First-principles data

Experiment gives CuAl2 (I4/mcm) a volume of 14.96 Å³/atom (diffraction).
Q: What does DFT-PBEsol give for CuAl2 [C2/m]?
A: The atomic volume is 14.3 Å^3/atom.

Task: estimate the MACE-MPA-0 (machine-learned potential) result for AuIn [P4/mmm] (+3% uniaxial strain along [001]).
Answer: atomic volume 21.2 Å^3/atom

Q: What does MACE-MPA-0 (machine-learned potential) give for ZnPdTi2 [P4/mmm] ((001) plane strained biaxially by -1%)?
A: The atomic volume is 15.7 Å^3/atom.

Experiment gives CuCl (F-43m) a volume of 19.90 Å³/atom (diffraction).
Task: estimate the DFT (LDA) result for nantokite (CuCl).
Answer: atomic volume 17.9 Å^3/atom

Task: estimate the PBE+D3(BJ) result for Bi2As4SeTe8 [Cm].
Answer: atomic volume 28.7 Å^3/atom

In experiments on LuMg (Pm-3m), the volume is 25.89 Å³/atom (diffraction).
Q: What does DFT-r2SCAN give for CsCl-type LuMg?
A: The atomic volume is 25.7 Å^3/atom.

Task: estimate the DFT (LDA) result for TaNbP2 [Pc] (+0.75% biaxial strain in the (001) plane).
Answer: atomic volume 15.5 Å^3/atom

Task: estimate the DFT-PBEsol result for ordered Hf0.5Ti0.5O2 [P-421m].
Answer: atomic volume 11.3 Å^3/atom

Q: What does DFT (LDA) give for zinc-blende Si0.5Ge0.5?
A: The atomic volume is 20.6 Å^3/atom.

Q: What does PBE+D3(BJ) give for ordered Hf0.5Ti0.5S2 [P-3m1]?
A: The atomic volume is 19.9 Å^3/atom.

Task: estimate the DFT (LDA) result for ordered Sn0.25Si0.25Ge0.5 [P3m1] ((0001) plane strained biaxially by +2%).
Answer: atomic volume 24.9 Å^3/atom

Task: estimate the GFN1-xTB (tight binding) result for AlGaInP3 [P3m1].
Answer: atomic volume 23.2 Å^3/atom

Task: estimate the PBE+D3(BJ) result for SnPbAs2 [R3m] (at a pressure of 1 GPa).
Answer: atomic volume 32.5 Å^3/atom

Task: estimate the PET-OMat-S (machine-learned potential) result for MoTiSi4 [F222].
Answer: atomic volume 13.8 Å^3/atom

Task: estimate the PBE+D3(BJ) result for ordered Ge0.9Si0.1 [I-4m2].
Answer: atomic volume 23.0 Å^3/atom

Q: What does DFT-PBEsol give for Ni3Fe2Mn [Pmmm]?
A: The atomic volume is 10.7 Å^3/atom.

Q: What does DFT-PBE give for Al2Ga3InP6 [Pm] (under uniaxial strain of +0.5% in the [010] direction)?
A: The atomic volume is 21.7 Å^3/atom.

Task: estimate the PET-OMat-S (machine-learned potential) result for GeSi7C8 [P3m1].
Answer: atomic volume 10.7 Å^3/atom

Q: What does DFT-PBE give for PdSiAs [F-43m]?
A: The atomic volume is 18.5 Å^3/atom.

Experiment gives unstrained MoGe2 (Pnma) a volume of 15.65 Å³/atom (diffraction).
Task: estimate the DFT-PBEsol result for MoGe2 [Pnma] (under uniaxial strain of +2.4% in the [100] direction).
Answer: atomic volume 15.7 Å^3/atom

Q: What does DFT-PBEsol give for In6PNAs4 [Pmm2] (+2.4% biaxial strain in the (001) plane)?
A: The atomic volume is 25.6 Å^3/atom.

Task: estimate the DFT (LDA) result for NbZrSr2O6 [P4/mmm] (at a pressure of 8 GPa).
Answer: atomic volume 12.9 Å^3/atom

Task: estimate the DFT-PBEsol result for ordered Mg0.5Zn0.5TiO3 [C2/c].
Answer: atomic volume 12.2 Å^3/atom

Q: What does SevenNet-l3i5 (machine-learned potential) give for AlFe2Mo [I4/mmm] ((001) plane strained biaxially by -1.5%)?
A: The atomic volume is 12.5 Å^3/atom.